Computed values

[DD-RSH-CAM] Mg3Zn4O7 (No. 12), neutral Zn-on-Mg antisite defect (site 1 of 2), 28-atom supercell: calculated widest gap near the Fermi level = 5.485 eV, calculated gap between filled and empty levels = 5.485 eV
[HSE06] Mg2Cd3Te5 (No. 8), Hg-on-Cd substitution (site 1 of 2), substitution level 1/9: calculated widest gap near the Fermi level = 2.014 eV, calculated gap between filled and empty levels = 2.014 eV; vs expt.: Cd0.6Mg0.4Te (alloy, F-43m): band gap 2.35 eV (film, 5 K)